Within GFN1-xTB (tight binding), GaAl3As3Sb (P3m1) (+2.4% biaxial strain in the (0001) plane, other dimensions held) (remark: without LO-TO splitting) is found to have a highest optical phonon frequency at Γ of 366 cm-1.
Mg2CdTi3Ru3Ir3 (Imm2) was studied in PBEsol, where its density of electronic states g(E) within roughly 0.4 eV on either side of the Fermi level equals 0.737 states/eV per atom, its G_Hill equals 85.27 GPa, its VRH-averaged elastic modulus E equals 224.7 GPa, its max. Γ phonon freq. (computed cell) equals 349.2 cm-1, its energy relative to the composition-weighted average of MgTiRuIr and CdTiRuIr in their F-43m forms equals -2.828 meV/atom and its ν_VRH equals 0.318.
Within MACE-MPA-0 (machine-learned potential), CaGeC (P4/nmm, tetragonal) is found to have a heat of formation of 0.2 eV per atom.
Within r²SCAN, ordered Mg0.2Zn0.8S0.6Te0.4 (Cm, monoclinic) is found to have a max. Γ phonon freq. (computed cell) of 344.7 cm-1.
TaNi5 (F-43m, cubic) was studied in SevenNet-0 (machine-learned potential), where its speed of sound (longitudinal, polycrystalline) equals 5.253 km/s, its polycrystalline transverse sound velocity equals 2.445 km/s and its Debye temperature from elastic constants equals 359.4 K.
Within PBEsol+DMFT, ordered Ta0.6Nb0.4 (R-3m, rhombohedral) is found to have a max. long-lived d moment (PM state) of 0.144 μ_B, a largest instantaneous d-shell magnetic moment of 1.729 μ_B and a mass enhancement factor of 1.047.
Within HSE06, VRuSi (I4mm, tetragonal) is found to have a density of electronic states g(E) within roughly 0.2 eV on either side of the Fermi level of 0.457 states/eV per atom and an average vF of 4.590 10⁵ m/s.
KH2N (P21/m) was studied in HSE06, where its computed VBM–CBM gap equals 3.6 eV.
When TiSi (Pnma) is measured, the formation enthalpy is -145 kJ/mol (direct reaction calorimetry). Within PBEsol, TiSi (P63/mmc, hexagonal) is found to have a heat of formation of -0.6 eV per atom.
Within non-SCC DFTB (tight binding), stishovite (SiO2) (P42/mnm) is found to have a structural energy difference relative to the P3121 form of 164.2 meV/atom.
CoMo3 (Immm) (+1% uniaxial strain along [001], other dimensions held) was studied in r²SCAN, where its density of electronic states g(E) within roughly 0.2 eV on either side of the Fermi level equals 0.742 states/eV per atom, its average vF equals 4.559 10⁵ m/s, its spin polarization P close to the Fermi level equals 6.33 % and its maximum local spin moment equals 1.877 μ_B.
HfV3P2 (I4mm, tetragonal) (under biaxial strain of +0.75% in the (110) plane) was studied in PBEsol+DMFT, where its computed VBM–CBM gap equals 0.0 eV.
Within optB86b-vdW, La2Rh4NiPdB2 (I4/mmm, tetragonal) (-1.5% [001] uniaxial strain) is found to have a density of electronic states g(E) within roughly 0.2 eV on either side of the Fermi level of 0.161 states/eV per atom.
Sr2CuIrIn4 (Amm2, orthorhombic) was studied in r2SCAN+rVV10, where its cell volume per atom equals 24 Å3/atom.
Within r²SCAN, ZrGa2 (P6/mmm, hexagonal) ([0001], [11-20] shear strain component = +1.5%) is found to have a mean nearest-neighbour distance of 2.564 Å, a shortest center-to-vertex distance in the Ga coordination polyhedron of 2.361 Å and a maximum first-shell bond length around gallium of 2.362 Å.
Within PBEsol, ordered In0.75Al0.25Sb0.5As0.5 (C2, monoclinic) is found to have a cell volume per atom of 30 Å3/atom.
When H2P2ZrO6 (P-3m1) is measured, the volume is 12.89 Å³/atom (diffraction). H2P2ZrO6 (P-3m1, trigonal) was studied in HSE06+D3, where its cell volume per atom equals 13 Å3/atom.
YScB4 (Immm, orthorhombic) was studied in HISS, where its density of electronic states g(E) within roughly 0.2 eV on either side of the Fermi level equals 0.218 states/eV per atom.
Ir2In2B (Immm, orthorhombic) was studied in r²SCAN, where its heat of formation equals -0.3 eV per atom.
GaNbF6 (Fm-3m) was studied in PBEsol, where its frequency of the lowest Γ-point optical mode (negative values denote imaginary frequencies) equals -32.73 cm-1, its ⟨ε∞⟩ equals 2.236, its long-wavelength refractive index n∞ averaged over polarisation directions equals 1.496 and its extraordinary minus ordinary refractive index equals 0.000.
TiNb2Si2 (P4/mbm, tetragonal) was studied in PBEsol, where its B0 equals 193 GPa.
Hf2AlN (C2/m) was studied in HISS, where its cell volume per atom equals 16 Å3/atom.
Within r2SCAN+D3(BJ)-ATM, Cu2PS4 (I-42m, tetragonal) is found to have a computed VBM–CBM gap of 0.0 eV.
Within HISS, Mg2BeHg3Se3Te3 (Cm) is found to have a computed min. direct gap of 1.297 eV and a hole effective mass (harmonic mean over directions) of 0.233 m_e.
Nb2Ru (P-3m1) was studied in PBEsol, where its cell volume per atom equals 16 Å3/atom.
Within HSE06, GeSiO4 (I-4) is found to have a calculated density of 2.896 g/cm^3, a mean nearest-neighbour distance of 1.637 Å, an a of 5.030 Å, a unit-cell parameter c of 7.465 Å and a mean Ge-site bond distance (CN = 4) of 1.732 Å.
Within SevenNet-l3i5 (machine-learned potential), MgSi2O5 (Cmcm, orthorhombic) is found to have a cell volume per atom of 10 Å3/atom.
AlBN2 (Pmc21, orthorhombic) (under biaxial strain of -1% in the (001) plane) was studied in r2SCANh, where its computed min. direct gap equals 6.154 eV.
Within LDA+SOC, ZrZn (Pm-3m, cubic) (remark: doubtful) is found to have an average vF of 2.962 10⁵ m/s.
Within PBEsol, ordered In0.75Al0.25P0.5Sb0.5 (Cmm2, orthorhombic) is found to have a G_Hill of 26.64 GPa, a VRH-averaged elastic modulus E of 68.88 GPa, a ν_VRH of 0.293, a calculated Vickers hardness (empirical relation) of 4.022 GPa, a speed of sound (longitudinal, polycrystalline) of 4.279 km/s and a polycrystalline transverse sound velocity of 2.316 km/s.
Within HSE06+BSE, NaLaO2 (R3m, rhombohedral) (remark: doubtful) is found to have an electron–hole binding energy of the lowest direct excitonic state of 0.642 eV, a lowest bright exciton energy of 4.756 eV and a BSE refractive index at 589 nm of 2.039.
Ga3In2Bi5 (I-4m2) was studied in LDA, where its density of electronic states g(E) within roughly 0.2 eV on either side of the Fermi level equals 0.099 states/eV per atom.